Sm2O2S (P-3m1): calculated and measured properties

Lattice constant c. Calculations give 6.61 Å with GGA-PBEsol. In the lab it is 6.653 Å (powder, XRD pattern fitting).

Density. Calculations give 7.16 g/cm³ with GGA-PBEsol and 6.8 g/cm³ with r²SCAN. In the lab it is 6.87 g/cm³ (X-ray) and 6.9 g/cm³ (hexagonal).

Formation energy. Calculations give -3.448 eV/atom with r²SCAN. Experiment gives -1747 kJ/mol, or -3.621 eV/atom (formation enthalpy, powder, average of compiled experimental values).